Calculated properties

BeTe (space group F-43m, no. 216) | PBEsol | VRH shear modulus G 41.23 GPa | E_VRH 100.9 GPa | C11 101.2 GPa | C12 40.55 GPa | C44 50.64 GPa; vs lab value: BeTe (F-43m): C11 = 89 GPa (film, Raman frequencies of folded acoustic phonons)
hexagonal CdSe | PBEsol | lattice parameter a 4.308 Å | unit-cell edge length c 7.031 Å | ρ_calc 5.625 g/cc | nearest-neighbor distance averaged over all atoms 2.636 Å | shortest Se–X distance (X in the first shell) 2.636 Å | maximum first-shell bond length around selenium 2.641 Å; vs lab value: a = 4.3, c = 7.002 Å (wurtzite), density = 5.67 g/cm³ (hexagonal)
Al2PSb (space group P3m1, no. 156) | PBEsol | lowest q = 0 optical phonon frequency ν_opt (minus sign if imaginary) 63.14 cm^-1 | κl,avg (300 K) 24.96 W/m-K | lattice thermal conductivity perpendicular to the c axis at room temperature 29.18 W/m-K | κL along the c axis at room temperature 16.52 W/m-K | direction-averaged lattice contribution to the thermal conductivity at room temperature with every element isotopically pure 25.29 W/m-K
rock-salt NZr (space group Fm-3m, no. 225), at a pressure of 16 GPa | PBEsol | e-ph coupling constant 0.625 | electron mean free path (EMFP) at room temperature 7.382 nm; vs lab value: NZr (Fm-3m) at ambient pressure: electron–phonon coupling constant = 0.627 (by McMillan's formula from the critical temperature)
rock-salt SSc (space group Fm-3m, no. 225), uniaxial strain ε = +1.5% along [110] | r2SCAN | e-ph coupling constant 0.951 | electron mean free path (EMFP) at room temperature 2.485 nm; vs lab value: unstrained SSc (rocksalt, Fm-3m): electron–phonon coupling constant = 0.61 (ceramic, by McMillan's formula, specific heat with McMillan formula)
beta-Li3N (space group P63/mmc) | RPBE | volume per atom 9.2 Å³/atom; vs lab value: Li3N (P6/mmm): volume = 11.36 Å³/atom (diffraction)
NbGa3 (space group I4/mmm) | LDA | density of states within about 0.2 eV of the Fermi energy 0.158 states/eV per atom | mean magnitude of the group velocity on the Fermi surface 3.569 10⁵ m/s
α-BW (space group I41/amd, no. 141) | PET-OMAD-S (machine-learned potential) | VRH shear modulus G 180.1 GPa | E_VRH 453.4 GPa | C11 503.2 GPa | C12 214.9 GPa | C13 217.5 GPa | C33 508.4 GPa; vs lab value: BW (β, orthorhombic Bf CrB-type, Cmcm): Young's modulus = 608 GPa
Se2Ti (space group I41/amd, no. 141) | LDA | volume per atom 20.7 Å³/atom; vs lab value: Se2Ti (P-3m1): volume = 21.60 Å³/atom (diffraction)
AlB2-type B2Nb, at a pressure of 4 GPa | r2SCAN | resistivity–mean free path product in the basal plane 6.114 10⁻¹⁶ Ω m² | ρλ product along [001] 5.773 10⁻¹⁶ Ω m²
CNb (space group Pm-3m, no. 221) | PBEsol | density of states within about 0.2 eV of the Fermi energy 1.036 states/eV per atom | C11 297.2 GPa | C12 182.2 GPa | C44 -1.60 GPa
zinc-blende AlAs (space group F-43m, no. 216), at a pressure of 1.5 GPa | GFN1-xTB (tight binding) | volume per atom 21.3 Å³/atom; vs lab value: AlAs (F-43m) at ambient pressure: volume = 22.67 Å³/atom (diffraction)